Cl6 Cs2 Ge1 (space group Fm-3m, #225) by PBEsol → lattice constant a 10.16 Å, density 3.487 g/cm³, mean distance to the nearest neighbour 2.599 Å, shortest distance between two atoms 2.313 Å; vs expt.: a = 10.21 Å, density 3.45 g/cm³ ((NH4)2PtCl6 type, single crystal)
ordered SnSSe0.5Te0.5 (space group P3m1, #156), S-site As (site 3 of 4), substitution level 1/12 by PBE+D3(BJ) → density of states within about 0.4 eV of the Fermi level 0.265 states/eV per atom
ZrSn3Se8 (space group P-3m1), S substituting for Se (next to 3 Sn), 1 in 24 by HSE06 → calculated widest gap near the Fermi level 0.709 eV, calculated gap between filled and empty levels 0.709 eV
InGaS2 (space group R3m), sheet, 2 layers by LDA → calculated smallest direct gap 1.351 eV
fluorite-type LaH2 (space group Fm-3m), (110) surface, 9.9 Å film by LDA → work function 2.12 eV
ordered W0.5Mo0.5O2 (space group Cm, #8) by PBE+D3(BJ) (remark: without LO-TO splitting) → top optical phonon 711 cm-1
C2 Hf1 Si1 (11-20) surface (space group R3m, #160), film thickness 9.9 Å by HSE06@PBE → electron affinity 2.64 eV
Ti4HgPbC2 (space group P-6m2), neutral Ti vacancy (site 2 of 2), 32-atom cell, from the pure elements by PBEsol → defect formation energy 4.73 eV
ferroelectric LiTaO3 (space group R3c) by SevenNet-l3i5 (machine-learned potential) → volume 10.9 Å³/atom; vs expt.: volume 10.56 Å³/atom (diffraction)
SiO2 (space group P21), (100) surface, 4.4 Å film by PBEsol → electron affinity 3.05 eV; vs expt.: SiO2 (amorphous): electron affinity 0.9 eV (298 K)
tetragonal SrTiO3 (space group I4/mcm, #140), O-site Br (4-fold site), 4.17% Br doping by PBEsol → lattice constant a 5.607 Å, lattice constant c 7.831 Å, mean distance from the doped site to its 2 nearest neighbours 2.384 Å, change in volume per atom 4.521 %
Cd1 F1 N1 Zn1 (11-20) surface (space group P3m1, #156), film thickness 10.2 Å by SevenNet-0 (machine-learned potential) → surface energy 0.42 J/m2
LiSb (space group P4/mmm), Au substituting for Li, 1 in 16 by r2SCAN (remark: doubtful) → substitution energy 1.70 eV
MoSSe (space group P-3m1), sheet, 2 layers by HSE06@PBE → ionization energy 4.68 eV
ordered NiGe0.5Si0.5 (110) surface (space group Pmm2, #25), film thickness 11.4 Å by PBEsol → work function 4.62 eV
HfO2 (space group P42/nmc), (100) surface, 9.0 Å film by HSEsol → electron affinity 1.62 eV; vs expt.: HfO2 (phase not stated): electron affinity 2.5 eV